Simulation summary

cubic perovskite strontium manganese trioxide; r2SCAN+U shifted to the HSE06 gap; refractive index at long wavelengths 2.63; electronic permittivity 6.93; refractive index at 589 nm 3.13; onset of direct absorption at 1 per μm 2.36 eV; theoretical onset above band gap 0.45 eV; onset of direct absorption at 10 per μm 2.41 eV; vs observed: electronic permittivity = 7.6 (cubic perovskite, ceramic, 300 K, infrared reflectivity above the phonon frequencies)
CoCrLa₂O₆ (space group R3̄); HSE06; theoretical least direct gap 3.01 eV
MgTa3S6 (space group P6322); HSE06; theoretical band gap with spin-orbit coupling 0.00 eV
Th3Al2C2 (space group I4/mmm); r2SCAN; states at the Fermi level 0.30 per eV per atom
Hf2TiNiIr2Al3 (space group Amm2); r2SCAN; permittivity at 633 nm (ε1) 2.8; permittivity at 633 nm (ε2) 25
LaMnN₃ (space group Cmcm); r2SCAN; energy above hull 150 meV/atom; cohesive energy 5.09 eV/atom; density 5.87 g/cm³
CeOsSi₃ (space group I4mm); r2SCAN; permittivity at 633 nm (ε1) 2.5; permittivity at 633 nm (ε2) 21
VCrInC (space group P-3m1); r2SCAN; nearest neighbours (Cr–C) 2.02 Å; nearest neighbours (V–C) 2.04 Å; nearest neighbours (V–In) 2.92 Å
PS₄Se₃Y₈ (space group R3̄m); r2SCAN; elastic constant (C11) 150 GPa; elastic constant (C12) 49.7 GPa; elastic constant (C13) 68.3 GPa; elastic constant (C33) 134 GPa; elastic constant (C44) 72.7 GPa; elastic constant (C14) -29.7 GPa
ScYZn₂ (space group Fm3̄m); r2SCAN; permittivity at 633 nm (ε1) -1.6; permittivity at 633 nm (ε2) 17
CoIrPd (space group I4mm); r2SCAN; volume 13.6 Å³/atom
F₆NiPbRb₂ (space group Fm3̄m); r2SCAN+U shifted to the HSE06 gap; refractive index at long wavelengths 1.60; electronic permittivity 2.56; refractive index at 589 nm 1.62; Abbe number 43; onset of direct absorption at 1 per μm 5.71 eV; theoretical onset above band gap 0.24 eV